Computed values

Calculations on TiCr5Tl2 (space group P-4m2) with PET-OMat-S (machine-learned potential) yield a bulk modulus of 77 GPa.
With N12, we obtain for stannite CZGeS a median energy of the optical transitions of 5.140 eV.
Calculations on ScNiAl2 (space group Cmcm) (uniaxially strained by +3.6% along [100]) with r2SCAN yield a density of states within about 0.2 eV of the Fermi level of 0.430 states/eV per atom, an energy relative to the unstrained cell of 9.105 meV/atom and a uniaxial stress, positive in tension of 5.192 GPa.
With SevenNet-0 (machine-learned potential), we obtain for Ti2Ta3V3 (space group Immm) (remark: without LO-TO splitting) a highest zone-center phonon of 197 cm⁻¹.
With PBEsol+DMFT, we obtain for C15 TaCo2 (space group Fd-3m) a largest lasting moment of a d shell in the paramagnet of 0.268 μB, a largest instantaneous moment of a d shell of 1.499 μB and a mass enhancement of the quasiparticles of 1.407.
With LDA, we obtain for Cu3Au-type PdCu3 a density of states within about 0.2 eV of the Fermi level of 0.394 states/eV per atom and a mean Fermi velocity of 6.787 10⁵ m/s.
Calculations on C28H14I2N4 (space group P-1) with HSE06+D3(BJ) yield a computed band gap of 0.25 eV.
With HSE06, we obtain for PbSn2Se3 (space group Immm) (biaxial ε∥ = +0.75%, (001) plane) a volume of 28.2 Å³ per atom.
With rVV10, we obtain for W2VSe4Te2 (space group P3m1) (biaxial ε∥ = -2%, (0001) plane) a magnetic moment of 0.11 μB per atom.
Calculations on LaYRh2In4 (space group C2/m) (under an applied pressure of 3 GPa) with r2SCAN yield a longest distance from Rh to its first shell of neighbours of 3.206 Å and a change in volume of -3.083 %.
Calculations on Ge2BiSb3Te8 (space group Pm) with HSEsol yield a computed band gap of 0.44 eV.
With PBEsol, we obtain for ordered Zr0.5Hf0.5S1.75Se0.25 (space group Cm) a volume of 22.7 Å³ per atom.
Calculations on W4ReMo3Sn4 (space group Amm2) with PET-OMat-S (machine-learned potential) yield a volume of 19.0 Å³ per atom.
Calculations on Sc5Co4Ge (space group P4/mmm) with r2SCAN yield an elastic constant C13 of 61.93 GPa, an elastic constant C33 of 167.9 GPa, an elastic constant C44 of 61.62 GPa, a largest spin moment on one atom of 1.317 μB, an orbital moment of the most magnetic element of 0.045 μB and a Poisson's ratio (Hill average) of 0.245.
With MACE-MPA-0 (machine-learned potential), we obtain for PbNiC2O6 (space group R-3m) a volume of 11.8 Å³ per atom.
Calculations on Ir3InB (space group R-3m) with MACE-MPA-0 (machine-learned potential) yield a volume of 14.8 Å³ per atom.
With r2SCAN, we obtain for Y2CoNi3Si4 (space group P-4m2) a magnetic moment of 0.08 μB per atom.
Calculations on CaIn (space group Pm-3m) with r2SCAN yield an elastic constant C44 of 39.23 GPa and a Poisson's ratio (Hill average) of 0.263.
With PBEsol, we obtain for Ir5CoAl4 (space group P4/mmm) (biaxial ε∥ = -1%, (001) plane) an energy relative to the unstrained cell of 2.275 meV/atom and a mean in-plane stress, positive in tension of -2.812 GPa.
With N12, we obtain for Cs3KRb2O6 (space group Imm2) (biaxial ε∥ = +1.2%, (001) plane) an electron effective mass of 0.67 electron masses.
Calculations on HfZr2PtSe8 (space group C2/m) with r2SCAN+D3(BJ) yield a density of 6.708 g/cm³, a mean distance to the nearest neighbour of 2.603 Å, a lattice constant a of 12.33 Å, a lattice constant b of 7.434 Å, a lattice constant c of 14.23 Å and a β of the conventional cell of 115.6 °.
Measurements on MoSe2 (3-layer polytype, R3m) find an optical gap of 1.4 eV (nanostructure, 2 layers, 4 K, photoluminescence). Calculations on 3R-molybdenum(IV) selenide (uniaxially strained by +2% along [0001], zero transverse strain) with HSE12 yield a computed band gap of 1.77 eV.
In experiments on unstrained CaMoO4 (I41/a), the band gap is 3.87 eV (powder, optical band gap). Calculations on scheelite-type calcium molybdenum oxide (biaxial ε∥ = +0.8%, (100) plane) with HSEsol yield a computed smallest direct gap of 4.985 eV.
With r2SCAN, we obtain for Sr2AgGa (space group R3m) (same cell size and shape as Sr2CuGa) a computed band gap of 0.00 eV.
Calculations on Y4Ag3Zn (space group P4/mmm) (biaxial ε∥ = +2%, (001) plane) with r2SCAN yield a density of states within about 0.2 eV of the Fermi level of 0.621 states/eV per atom, an energy relative to the unstrained cell of 5.487 meV/atom and a mean in-plane stress, positive in tension of 1.950 GPa.
With OFR2, we obtain for Mg2SnHg2Se5 (space group R3m) (remark: doubtful: it includes the strain energy of another functional's geometry) a formation energy of -0.64 eV per atom.
Calculations on Ta5WCo4 (space group P4/mmm) with PET-OMat-S (machine-learned potential) yield a formation energy of -0.11 eV per atom.
With HSE06+D3(BJ), we obtain for YHCl2 (space group P63/mmc) (uniaxially strained by +0.5% along [1-100]) a computed smallest direct gap of 5.320 eV, a hole mass (harmonic mean over directions) of 1.455 m_e, an energy relative to the unstrained cell of 0.166 meV/atom and a uniaxial stress, positive in tension of 0.561 GPa.
Calculations on LaAu4Ag (space group F-43m) with HSE06 yield a lowest optical phonon at the zone centre (negative if imaginary) of 43.24 cm⁻¹.
Calculations on Mn3Co4Ga (space group P4/mmm) with mBEEF yield a density of states within about 0.2 eV of the Fermi level of 0.745 states/eV per atom, a spin polarisation near the Fermi level of 62.33 % and a largest spin moment on one atom of 3.075 μB.
Calculations on BaVAsO6 (space group P312) with LDA (remark: doubtful: it includes the strain energy of another functional's geometry) yield a formation energy of -2.49 eV per atom.
With rev-vdW-DF2, we obtain for ordered PtS0.75Se0.75Te0.5 (space group Cm) a density of states within about 0.4 eV of the Fermi level of 0.357 states/eV per atom.